Compound, Space group, Case, Theory, Remark, Result, expt.
cobalt sulfoantimonide (CoSbS), P2_13, "neutral antisite S on the Co sublattice, 24-atom cell", B3LYP, -, theoretical widest gap near the Fermi level 0.574 eV; theoretical gap between filled and empty levels 0.000 eV; net spin moment of the cell 1 μB; largest spin moment on one atom 0.413 μB, "CoSbS (Pbca): band gap 0.69 eV (undoped, from high-temperature resistivity, Arrhenius fit of resistivity)"
VTi2HfO8, Pm, "neutral antisite Hf on the Ti sublattice (site 2 of 2), 24-atom cell", DFT-HSE06, doubtful, theoretical widest gap near the Fermi level 2.729 eV, -
gadolinium oxyselenide (Gd2O2Se), P-3m1, -, HSE06+D3(BJ), -, theoretical widest gap near the Fermi level 3.161 eV; theoretical gap between filled and empty levels 3.161 eV; largest spin moment on one atom 6.849 μB, band gap 3.6 eV (powder)
Ge4Si, C2/m, -, GFN1-xTB (tight binding), -, theoretical widest gap near the Fermi level 0.302 eV; theoretical gap between filled and empty levels 0.302 eV, "Ge0.8Si0.2 (alloy, Fd-3m): band gap 0.86 eV (single crystal)"
t-hafnium(IV) oxide, -, "substitutional Sc on the Hf site, 12.5% Sc", HSE03, -, theoretical widest gap near the Fermi level 5.702 eV; theoretical gap between filled and empty levels 0.000 eV; net spin moment of the cell 0.999 μB; largest spin moment on one atom 0.078 μB, HfO2 (phase not stated): band gap 6.0 eV (gate dielectric)
trigermanium tetranitride (Ge3N4), I-43d, "substitutional C on the N site, 1 in 16", HSE06@PBE, -, theoretical widest gap near the Fermi level 2.169 eV; theoretical gap between filled and empty levels 2.169 eV; net spin moment of the cell 1 μB; largest spin moment on one atom 0.236 μB, -
AlN, -, "neutral N-on-Al antisite in a sheet, 32-atom cell", HSE03, "doubtful: differences from other cells or methods may come from unequal k-meshes, smearings or other settings", theoretical widest gap near the Fermi level 1.738 eV; theoretical gap between filled and empty levels 0.321 eV; net spin moment of the cell 2 μB; largest spin moment on one atom 0.477 μB, -
GaInP2, Cm, -, DFT-HSE06, -, theoretical widest gap near the Fermi level 1.684 eV; theoretical gap between filled and empty levels 1.684 eV, "Ga0.5In0.5P (alloy, F-43m): band gap 1.85 eV (direct)"
fluorite-type strontium dichloride, Fm-3m, "substitutional Ba on the Sr site, 1 in 8", HSE06@PBE, -, theoretical widest gap near the Fermi level 6.523 eV; theoretical gap between filled and empty levels 6.523 eV, undoped SrCl2 (Fm-3m): band gap 7.5 eV (Cl K and L2)
trilithium antimonide (Li3Sb), P6_3/mmc, "substitutional Mg on the Li site (9-fold site), 1.85% Mg", HSEsol, "doubtful: the step to a band edge, which was taken from another method's bands, may not hold here", theoretical widest gap near the Fermi level 0.324 eV; theoretical gap between filled and empty levels 0.000 eV, "undoped Li3Sb (α, Na3As type, P63/mmc): band gap 1.0 eV (thermal gap, approximate)"
Cd3SSe2, Cm, "neutral vacancy on the Cd sublattice (site 6 of 6), 36-atom cell", PBE0, -, theoretical widest gap near the Fermi level 1.372 eV; net spin moment of the cell 2 μB; largest spin moment on one atom 0.334 μB, -
ruthenium(IV) sulfide (RuS2), Pnnm, "substitutional Mn on the Ru site, 1 in 8", DFT-r2SCAN, -, theoretical widest gap near the Fermi level 0.624 eV; theoretical gap between filled and empty levels 0.624 eV, undoped RuS2 (Pa-3): band gap 1.4 eV
HfSnO4, Cmmm, "substitutional Ga on the Hf site, 1 in 4", DFT-r2SCAN, -, theoretical widest gap near the Fermi level 3.212 eV; theoretical gap between filled and empty levels 0.000 eV, -
PbSi2C3, P63mc, -, HSE06@PBE, -, theoretical widest gap near the Fermi level 1.244 eV; theoretical gap between filled and empty levels 1.244 eV, -
SnGeSi10, Cm, "neutral Ge interstitial, 36-atom cell", DFT-r2SCAN, -, theoretical widest gap near the Fermi level 0.543 eV; theoretical gap between filled and empty levels 0.000 eV, -
Pb2ZrGeO6, I4mm, "N substituting for O (site 3 of 3), 16.7% N", DFT (LDA), -, theoretical widest gap near the Fermi level 1.702 eV; theoretical gap between filled and empty levels 0.000 eV, -
Ge3Si3N8, R3, "neutral N vacancy (next to 2 Ge and 1 Si), 28-atom cell", r²SCANh, -, theoretical widest gap near the Fermi level 1.527 eV; theoretical gap between filled and empty levels 0.000 eV, -
Al2GaInO6, R3, -, DFT-PBE, -, theoretical widest gap near the Fermi level 2.873 eV; theoretical gap between filled and empty levels 2.873 eV, -
antiperovskite Na3OCl, -, "neutral vacancy on the O sublattice, 35-atom cell", HSE06@PBE, doubtful, theoretical widest gap near the Fermi level 2.291 eV, -
MgZn2O3, P3m1, "Al substituting for Zn (site 3 of 4), 1 in 12", DFT-PBE, -, theoretical widest gap near the Fermi level 1.100 eV; theoretical gap between filled and empty levels 0.000 eV, "MgZn2O3 (alloy, P63mc): band gap 3.99 eV (film, optical transmission)"
SnHfS2Se2, P3m1, "substitutional Zr on the Sn site, 1 in 4", DFT-HSE06, -, theoretical widest gap near the Fermi level 0.816 eV; theoretical gap between filled and empty levels 0.816 eV, -
Al2YInN4, P-42m, "substitutional C on the N site, 12.5% C", DFT-PBE, -, theoretical widest gap near the Fermi level 0.772 eV; theoretical gap between filled and empty levels 0.772 eV, -
Al3LuN4, P3m1, -, DFT-HSE06, -, theoretical widest gap near the Fermi level 3.975 eV; theoretical gap between filled and empty levels 3.975 eV, -
2H-carborundum, P6_3mc, "neutral antisite C on the Si sublattice, 36-atom cell", HSE06@PBE, -, theoretical widest gap near the Fermi level 3.193 eV; theoretical gap between filled and empty levels 3.193 eV, "undoped SiC (2H, P63mc): band gap 3.3 eV (298 K, indirect, approximate)"
Al2In3P2As3, Cm, "neutral antisite In on the Al sublattice (next to 3 As and 1 P), 30-atom cell", DFT-PBE, -, theoretical widest gap near the Fermi level 0.274 eV; theoretical gap between filled and empty levels 0.274 eV, -
CdZn4S3Se2, Cm, "Br substituting for Se (site 2 of 2), 1 in 6", MS2, -, theoretical widest gap near the Fermi level 1.579 eV; theoretical gap between filled and empty levels 0.000 eV, -
silicon(IV) oxide (SiO2), P1, "neutral vacancy on the Si sublattice (site 3 of 4), 24-atom cell", HSE06@PBE, -, theoretical widest gap near the Fermi level 3.889 eV; theoretical gap between filled and empty levels 1.562 eV; net spin moment of the cell 2 μB; largest spin moment on one atom 0.448 μB, "undoped SiO2 (quartz, P3121): band gap 9.0 eV (approximate)"
theta-aluminum(III) oxide, C2/m, -, DFT-HSE06, -, theoretical widest gap near the Fermi level 6.482 eV; theoretical gap between filled and empty levels 6.482 eV, band gap 7.4 eV (θ)
ZnMgO2, P3m1, "substitutional Ga on the Zn site (site 3 of 3), 1 in 9", DFT-PBEsol, -, theoretical widest gap near the Fermi level 1.130 eV; theoretical gap between filled and empty levels 0.000 eV, "ZnMgO2 (alloy, P63mc): band gap 4.5 eV (film)"
cotunnite-type CaH2, Pnma, "neutral H vacancy (11-fold site), 24-atom cell", PBE0, doubtful, theoretical widest gap near the Fermi level 2.168 eV; theoretical gap between filled and empty levels 1.998 eV; net spin moment of the cell 1 μB; largest spin moment on one atom 0.042 μB, -
kesterite copper zinc silicon selenide, -, "neutral antisite Cu on the Si sublattice, 32-atom cell", DFT (LDA), -, theoretical widest gap near the Fermi level 0.599 eV; theoretical gap between filled and empty levels 0.000 eV, "undoped Cu2ZnSiSe4 (orthorhombic, wurtzite-derived, Pmn21): band gap 2.2 eV"
SnSSe, P3m1, "substitutional Al on the Sn site (next to 6 S), 12.5% Al", DFT-r2SCAN, -, theoretical widest gap near the Fermi level 0.743 eV; theoretical gap between filled and empty levels 0.000 eV, "SnSSe (alloy, P-3m1): band gap 1.59 eV (nanostructure, diffuse reflectance)"